Calculated properties

Q: What does PBEsol give for rhombohedral ordered K0.5Li0.5NbO3 [R3, no. 146]?
A: The cell volume per atom is 14.9 Å^3/atom.

Task: estimate the LDA result for CdAsI [P21/m] (-1.5% biaxial strain in the (001) plane).
Answer: cell volume per atom 30.6 Å^3/atom

Q: What does PBEsol give for tetragonal InMnZr2 [P4/mmm, no. 123]?
A: The cell volume per atom is 18.6 Å^3/atom.

Q: What does PBEsol give for LaC2 [C2/m]?
A: The cell volume per atom is 15.2 Å^3/atom.
Measurements on LaC2 (I4/mmm) find a volume of 16.95 Å³/atom (diffraction).

Q: What does r2SCAN give for tetragonal Ga6PtCa [P4/mmm, no. 123]?
A: The cell volume per atom is 18.8 Å^3/atom.

Task: estimate the r2SCAN result for cubic TaCs2Br6 [Fm-3m, no. 225].
Answer: cell volume per atom 35.5 Å^3/atom

Q: What does r2SCAN give for orthorhombic AuAg3La2 [Pmm2, no. 25]?
A: The cell volume per atom is 24.6 Å^3/atom.

Task: estimate the rev-vdW-DF2 result for NbMoS4 [R3m].
Answer: cell volume per atom 18.3 Å^3/atom

Q: What does MACE-MPA-0 (machine-learned potential) give for BaAl2HfO6 [P4/mmm]?
A: The cell volume per atom is 10.8 Å^3/atom.

Q: What does r2SCAN give for cubic AlCr4Mo [F-43m, no. 216]?
A: The cell volume per atom is 12.7 Å^3/atom.

Task: estimate the MACE-MPA-0 (machine-learned potential) result for orthorhombic CuSi [Immm, no. 71].
Answer: cell volume per atom 14.2 Å^3/atom

Task: estimate the HSE06 result for SrZn2Au2Al2 [R-3m].
Answer: cell volume per atom 20.9 Å^3/atom

Q: What does OFR2 give for Nb2SiC [P63/mmc] (+2% biaxial strain in the (0001) plane)?
A: The cell volume per atom is 14.0 Å^3/atom.

Q: What does r2SCAN give for orthorhombic Ga3AlNBi3 [Pmm2, no. 25]?
A: The cell volume per atom is 25.2 Å^3/atom.

Task: estimate the r2SCAN result for orthorhombic PbInPt10 [Pmmm, no. 47].
Answer: cell volume per atom 16.2 Å^3/atom

Q: What does PET-OMat-S (machine-learned potential) give for Nb3Ti2Mo2 [R-3m]?
A: The cell volume per atom is 17.1 Å^3/atom.